Simulation summary

We ran DFT-PBEsol on Cd2Zn3S3Te2 [R3m, no. 160] and found that its lowest q = 0 optical phonon frequency ν_opt (minus sign if imaginary) is 24.34 cm^-1, its mean phonon thermal conductivity κ_ph at a temperature of 300 K is 2.776 W m⁻¹ K⁻¹, its basal-plane (⊥ c) lattice thermal conductivity at T = 300 K is 3.362 W m⁻¹ K⁻¹ and its direction-averaged lattice contribution to the thermal conductivity at 300 K with every element isotopically pure is 2.825 W m⁻¹ K⁻¹.

When MgLi2SiTe4 [I-42m, no. 121] is calculated with optB88-vdW, the arithmetic mean of the Voigt and Reuss shear moduli is 9.55 GPa, the VRH-averaged elastic modulus E is 25.57 GPa, the elastic constant C11 is 38.43 GPa, the elastic constant C12 is 23.96 GPa and the elastic constant C13 is 20.88 GPa.

When Hg2Cd2Se3Te [P-4m2] is calculated with Stillinger-Weber (force field), the B_0 is 49 GPa.

We ran PET-OMAD-S (machine-learned potential) on Mg2SrO3 [P-3m1, no. 164] and found that its B_0 is 125 GPa.

When BeAg2SiSe4 [I-4, no. 82] is calculated with DFT-PBEsol, the heat of formation is -0.37 eV per atom.

We ran r²SCAN+D3(BJ) on Rb2NaInF6 [Fm-3m] and found that its average volume per atom is 15.8 Å3/atom.

We ran DFT-HSE06 on AgInTe2 [I-42d, no. 122] and found that its average volume per atom is 34.2 Å3/atom. Experiment gives AgInTe2 (I-42d) a volume of 33.02 Å³/atom (diffraction).

We ran DFT-PBEsol on Rb2LiLuF6 [Fm-3m] and found that its average volume per atom is 15.1 Å3/atom.